{"compound": "ClPRb4", "space_group": "P-6m2, no. 187", "method": "r²SCAN", "calculated smallest direct gap [eV]": 0.795}
{"compound": "SrMnPt", "space_group": "Imma", "method": "SevenNet-0 (machine-learned potential)", "remark": "not the ground state; without LO-TO splitting", "highest zone-center phonon frequency [cm-1]": 212}
{"compound": "delta-Ni3Sb", "method": "MACE-MPA-0 (machine-learned potential)", "formation energy [eV/atom]": -0.15, "experiment": "formation enthalpy = -75.3 kJ/mol, or -0.195 eV/atom (δ)"}
{"compound": "Cs2PbCdBr6", "space_group": "Pmm2", "method": "r²SCAN+rVV10", "remark": "doubtful", "formation energy [eV/atom]": -1.65}
{"compound": "CuNiSn3", "space_group": "P3m1, no. 156", "method": "GGA-PBEsol", "remark": "doubtful: it includes the strain energy of another functional's geometry", "formation energy [eV/atom]": -0.01}
{"compound": "Cu2In3", "space_group": "C2/m, no. 12", "method": "PBEsol+D3(BJ)", "remark": "doubtful: it includes the strain energy of another functional's geometry", "formation energy [eV/atom]": 0.16}
{"compound": "C3GePb4", "space_group": "Amm2, no. 38", "method": "r²SCAN", "longest distance from C to its first shell of neighbours [Å]": 2.479}
{"compound": "CdZnS2", "space_group": "P-4m2", "system": "+2.25% biaxial strain in the (001) plane, other dimensions held", "method": "Stillinger-Weber (force field)", "energy relative to the unstrained cell [meV/atom]": 11.74, "mean in-plane stress, positive in tension [GPa]": 3.589}
{"compound": "CsRbSn2Cl6", "space_group": "P4/mmm", "method": "GGA-PBEsol", "density [g/cm³]": 3.337, "mean distance to the nearest neighbour [Å]": 2.972, "lattice constant a [Å]": 5.498, "lattice constant c [Å]": 11.01, "mean distance from the Sn site to its 6 nearest neighbours [Å]": 2.750}
{"compound": "8H-ZnS", "space_group": "P63mc", "system": "-2% biaxial strain in the (0001) plane", "method": "HSE06@PBE", "calculated band gap [eV]": 3.22, "experiment": "unstrained ZnS (8H, P63mc): band gap = 3.83 eV"}
{"compound": "Ta3NbCr2N6", "space_group": "Pm", "system": "spins alternating (001) planes", "method": "r²SCAN", "remark": "doubtful: it includes the strain energy of another functional's geometry", "energy relative to the ferromagnetic start [meV per Cr atom]": 4.00}
{"compound": "ordered In0.75Ga0.25P", "space_group": "I-43m, no. 217", "method": "PET-OMat-S (machine-learned potential)", "volume [Å³/atom]": 20.4}
{"compound": "Cl6Cs3Sc", "space_group": "Fm-3m, no. 225", "system": "lattice fixed to that of Rb3ScCl6", "method": "GGA-PBEsol", "remark": "doubtful", "hole mass (harmonic mean over directions) [m_e]": 3.187}
{"compound": "HfO5Ti2", "space_group": "Cm, no. 8", "method": "GGA-PBEsol", "volume [Å³/atom]": 11.6}
{"compound": "Ni6GeSi", "space_group": "P4/mmm", "method": "GGA-PBEsol", "volume [Å³/atom]": 10.7}
{"compound": "cubic Ag3O4P", "method": "r²SCAN", "lattice constant a [Å]": 6.016, "density [g/cm³]": 6.383, "mean distance to the nearest neighbour [Å]": 1.859, "experiment": "a = 6.026 Å (diffraction), density = 6.37 g/cm³"}